Computed values

Zn3Cd2In2S8 (space group F222, #22); DFT-HSE06; distance from Zn to its farthest first-shell neighbor: 2.446 Å
ordered TaCuSiAs0.5P0.5 (space group P4mm, #99); LAK; ΔEf: -0.27 eV per atom
ZnHfN2 (space group I4_1/amd, #141); PET-OMAD-S (machine-learned potential); Voigt–Reuss–Hill shear modulus: 102.6 GPa; aggregate Young's modulus Y (VRH): 264.5 GPa; single-crystal elastic constant C11: 411.6 GPa; single-crystal elastic constant C12: 196.0 GPa; single-crystal elastic constant C13: 156.1 GPa; single-crystal elastic constant C33: 203.7 GPa
MgHf4InC2 (space group P-6m2, #187); DFT-HSE06; calculated bandgap energy: 0.00 eV
In4PAs2Sb (space group P-4m2); r2SCAN+D3(BJ); atomic volume: 28.9 Å3/atom
SnSi7 (space group P-43m); DFT-HSE06 (remark: doubtful: it includes the strain energy of another functional's geometry); mixing energy relative to Si and Sn in the Fd-3m structure: 80.37 meV/atom
MoNbS2Se2 (space group Amm2); HSE03; calculated bandgap energy: 0.00 eV
Pd2AuZn3 (space group P4/mmm, #123), +1% (001) biaxial strain; DFT-HSE06; near-Fermi-level density of states (DOS, window half-width ≈ 0.2 eV): 0.221 states/eV per atom; strain energy per atom: 1.414 meV/atom; mean in-plane stress σ∥ (positive = tensile): 1.086 GPa
NiTeSe (space group P3m1, #156); DFT-HSE06; atomic volume: 20.5 Å3/atom
CaY2O4 (space group Cmcm); DFT-PBEsol; ΔEf: -3.41 eV per atom
InSiS3 (space group P-31m, #162); SOGGA (remark: doubtful: it includes the strain energy of another functional's geometry); ΔEf: -0.61 eV per atom
MgLaLuSiO6 (space group R3); DFT-r2SCAN (remark: doubtful: two programs disagree under PBEsol); me*: 2.88 m_0
Sc2Te3 (space group C2/c), at 4 GPa; PET-OMAD-S (machine-learned potential); frequency of the lowest Γ-point optical mode (negative values denote imaginary frequencies): 41.03 cm^-1
DyWO4 (space group Cmmm, #65); DFT-PBEsol (remark: doubtful: the cells may be in different spin or electronic states, so their differences needn't come from the stated change); near-Fermi-level density of states (DOS, window half-width ≈ 0.2 eV): 1.328 states/eV per atom
MoCo2 (space group Cmcm, #63), P = 10 GPa; DFT-PBEsol; atomic volume: 11.3 Å3/atom
Ca3SiO5 (space group P-43m, #215); DFT-PBEsol (remark: doubtful); direction-averaged hole mass mh (harmonic mean): 2.276 m_0
LaInAlGe2 (space group P3m1, #156); DFT-PBEsol; atomic volume: 23.7 Å3/atom
Ti2TaCd (space group Fm-3m, #225); MS-B86bl; atomic volume: 17.6 Å3/atom
PbMg4SeTe4 (space group I4/mmm, #139), P = 2 GPa; DFT-r2SCAN; ΔV/V: -3.626 %
Rh6ZnGaSn4 (space group P6/mmm, #191); MACE-MPA-0 (machine-learned potential); atomic volume: 19.3 Å3/atom
TiSe (space group P6_3/mmc, #194); DFT (LDA); calculated bandgap energy: 0.00 eV
CsRb2I3 (space group P-3m1); PET-MAD-S 1.6 (machine-learned potential); B0: 10 GPa
BaMgC2O6 (space group R-3); DFT-HSE06; ΔEf: -2.25 eV per atom; vs experiment: BaMgC2O6 (R-3c): formation enthalpy -2351 kJ/mol, or -2.437 eV/atom (298.15 K, temperature dependence of the solubility product)
Mo2Al (space group Cmcm, #63); DFT-HSE06; frequency of the lowest Γ-point optical mode (negative values denote imaginary frequencies): 135.9 cm^-1
YRu2GeP (space group I4mm, #107); PET-OMat-S (machine-learned potential); atomic volume: 16.8 Å3/atom
β-WB (space group Cmcm), +1% uniaxial strain along [001]; DFT-r2SCAN; a: 3.155 Å; b lattice parameter: 8.429 Å; lattice parameter c: 3.125 Å; density ρ: 15.56 g cm⁻³; average nearest-neighbor distance ⟨dNN⟩: 2.102 Å; d_min(W–first shell): 2.328 Å; vs experiment: WB (Cmcm): a = 3.135, b = 8.454, c = 3.066 Å (on the paper's own axes); unstrained WB (β, Cmcm): density 16 g/cm³
SnCdS2 (space group R-3m); DFT-r2SCAN; frequency of the lowest Γ-point optical mode (negative values denote imaginary frequencies): 48.36 cm^-1
ordered Si0.5Ge0.5BiSe3 (space group P31m, #157); r2SCAN+D3(BJ); ΔEf: -0.43 eV per atom
In5Ga2P3Sb4 (space group R3m, #160); PET-MAD-S 1.6 (machine-learned potential); B0: 50 GPa
CdCuOS (space group P4/nmm), -0.75% biaxial strain in the (100) plane; optB88-vdW; atomic volume: 16.4 Å3/atom
Cs2AgSb (space group Cmcm, #63); DFT-PBEsol; ΔEf: -0.39 eV per atom
Re2FeSn3 (space group Cmmm, #65); SevenNet-0 (machine-learned potential) (remark: without LO-TO splitting); highest phonon wavenumber at q = 0 (without LO–TO splitting): 208 cm^-1